Simulation summary

the indium copper oxide InCuO in No. 67 was studied in GGA-PBEsol (remark: doubtful), where its lattice constant b equals 8.509 Å and its lattice constant c equals 4.036 Å.
Within GGA-PBEsol, calcium orthogermanate in No. 14 is found to have a shortest distance from Ca to another atom of 2.283 Å.
the Ag-Cu-Sn compound AgCu₂Sn in No. 166 (4.5 GPa) was studied in r²SCAN, where its density of states within about 0.2 eV of the Fermi level equals 0.210 states/eV per atom.
Within GGA-PBE, TaNb3Co8 in R3m (+2% biaxial strain in the (0001) plane) is found to have a lattice constant a of 4.847 Å, a lattice constant c of 22.96 Å, a density of 9.929 g/cm³, a mean distance to the nearest neighbour of 2.496 Å, a shortest distance from Ta to its first shell of neighbours of 2.772 Å and a longest distance from Ta to its first shell of neighbours of 2.972 Å.
When unstrained AlAs (F-43m) is measured, the volume is 22.67 Å³/atom (diffraction). zincblende aluminum arsenide (-3% biaxial strain parallel to (110)) was studied in LDA, where its volume equals 21.4 Å³/atom.
the iridium nickel germanide IrNiGe in No. 31 was studied in PET-OMat-S (machine-learned potential), where its lowest optical phonon at the zone centre (negative if imaginary) equals 62.59 cm⁻¹.
Within GGA-PBEsol, Ni₂PF in No. 166 is found to have a density of states within about 0.2 eV of the Fermi level of 0.373 states/eV per atom and a mean Fermi velocity of 2.395 10⁵ m/s.
SnSi5C6 in P3m1 (-0.8% biaxial strain in the (0001) plane) was studied in GGA-PBE, where its hole mass (harmonic mean over directions) equals 0.614 m_e, its energy relative to the unstrained cell equals 2.365 meV/atom and its mean in-plane stress, positive in tension equals -4.135 GPa.
ordered In₀.₇₅Ga₀.₂₅Se₀.₇₅S₀.₂₅ in No. 156 (-1.6% biaxial strain parallel to (0001)) was studied in PET-OMAD-S+D3(BJ) (machine-learned potential) (remark: without LO-TO splitting), where its highest zone-center phonon equals 295 cm-1.
ordered PbZr₀.₅Hf₀.₅O₃ in No. 123 (constrained to the Pb₂ZrTiO₆ lattice) was studied in GGA-PBEsol, where its electron effective mass equals 0.25 m_e.
CaPbHfTiO₆ in No. 112 was studied in GGA-PBE, where its formation energy equals -2.83 eV/atom.
cubic perovskite yttrium orthoaluminate was studied in GGA-PBEsol, where its lowest optical phonon at the zone centre (negative if imaginary) equals -86.11 cm⁻¹.
Within r²SCAN, the tantalum molybdenum nitride TaMo₂N₃ in No. 164 is found to have a density of states within about 0.4 eV of the Fermi level of 0.411 states/eV per atom and an energy relative to the P-6m2 order of 0.631 meV/atom.
Experiment gives unstrained NaMnO2 (C2/m) an ordered moment of 2.92 μB (for Mn, neutron powder diffraction). sodium manganese dioxide in No. 12 (constrained to the NaNiO₂ lattice) was studied in GGA-PBE (remark: doubtful: differences from other cells or methods may come from unequal k-meshes, smearings or other settings), where its largest spin moment on one atom equals 3.164 μB.
Measurements on unstrained CaAl2Si2 (trigonal CaAl2Si2-type, P-3m1) find a = 4.137, c = 7.131 Å (298 K, single crystal X-ray diffraction). the calcium aluminum silicide CaAl₂Si₂ in No. 164 (+2% biaxial strain parallel to (0001)) was studied in GGA-PBE, where its lattice constant a equals 4.241 Å, its lattice constant c equals 6.998 Å, its density equals 2.288 g/cm³, its mean distance to the nearest neighbour equals 2.654 Å, its shortest distance from Si to its first shell of neighbours equals 2.550 Å and its longest distance from Si to its first shell of neighbours equals 2.591 Å.
Within GGA-PBEsol, HfZrO4 in P21/m (+0.5% uniaxial strain along [100]) is found to have a lattice constant a of 5.179 Å, a lattice constant b of 3.568 Å, a lattice constant c of 7.133 Å, a density of 8.407 g/cm³, a mean distance to the nearest neighbour of 2.062 Å and a shortest distance from Hf to its first shell of neighbours of 2.055 Å.
rhombohedral germanium telluride was studied in RPBE, where its elastic constant C33 equals 21.53 GPa and its elastic constant C44 equals 17.08 GPa.
Within GGA-PBEsol, La₂Co₂O₃Se₂ in No. 139 (spin polarisation off) (remark: doubtful) is found to have a density of states within about 0.2 eV of the Fermi level of 0.568 states/eV per atom and an energy relative to the ferromagnetic start of -26.77 meV per Co atom.
Within GGA-PBE, CoNiSi2 in Pmm2 (remark: doubtful: it includes the strain energy of another functional's geometry) is found to have a formation energy of -0.45 eV/atom.
Within HSE, wurtzite H₄NF is found to have a calculated smallest direct gap of 8.037 eV.
the silver indium tin antimonide Ag₉InSnSb in No. 99 (uniaxial strain ε = +2.4% along [110]) was studied in GGA-PBE, where its mean transverse strain equals -0.811 %.
Within GGA-PBEsol, Co2PtNi in Pmmm is found to have a density of 13.16 g/cm³, a mean distance to the nearest neighbour of 2.431 Å, a lattice constant a of 2.577 Å, a lattice constant b of 3.583 Å, a lattice constant c of 5.077 Å and a mean distance from the Ni site to its 12 nearest neighbours of 2.518 Å.
Within PET-OMat-S+D3(BJ) (machine-learned potential), β-MgCl2 in P-3m1 is found to have a shear modulus (Hill average) of 15.39 GPa, a Young's modulus (Hill average) of 38.17 GPa, an energy relative to the R-3m structure of -0.02 meV/atom and a Poisson's ratio (Hill average) of 0.240.
Within SevenNet-l3i5 (machine-learned potential), ZnSnPAs in No. 24 is found to have a bulk modulus of 59 GPa.
HfZr4O10 in I4/mmm was studied in GGA-PBEsol, where its lowest optical phonon at the zone centre (negative if imaginary) equals 74.45 cm⁻¹.
GeTi₃O₈ in No. 149 was studied in GGA-PBEsol, where its calculated band gap equals 3.56 eV.
Within MACE-MPA-0 (machine-learned potential), Si₅CGe₄ in No. 44 (+0.5% biaxial strain parallel to (001)) is found to have an energy relative to the unstrained cell of 0.277 meV/atom and a mean in-plane stress, positive in tension of 0.465 GPa.
ordered NiGe₀.₅Si₀.₅ in No. 4 (+0.5% biaxial strain parallel to (001)) was studied in PET-MAD-S 1.6 (machine-learned potential) (remark: doubtful: it relaxed to a cell whose proportions differ from the given one's by over 8%), where its energy relative to the unstrained cell equals 0.136 meV/atom and its mean in-plane stress, positive in tension equals 0.325 GPa.
Measurements on Bi2Se3 (R-3m) find a band gap of 0.2 eV (trigonal layered, optical measurement). Within revPBE+D3(BJ), rhombohedral bismuth selenide is found to have a calculated smallest direct gap of 0.212 eV.
Within GGA-PBE, the Y-Mn-Ir-Pb compound Y₂MnIrPb₂ in No. 115 is found to have a density of states at the Fermi level of 0.861 states/eV per atom, a spin polarisation near the Fermi level of 48.50 % and a largest spin moment on one atom of 3.579 μB.
Within vdW-DF-cx, TiGeO₄ in No. 65 (remark: doubtful: it includes the strain energy of another functional's geometry) is found to have a formation energy of -2.49 eV/atom.
w-boron nitride (-0.75% biaxial strain parallel to (0001)) was studied in GGA-PBE, where its hole mass (harmonic mean over directions) equals 0.692 m_e, its energy relative to the unstrained cell equals 2.303 meV/atom and its mean in-plane stress, positive in tension equals -8.123 GPa.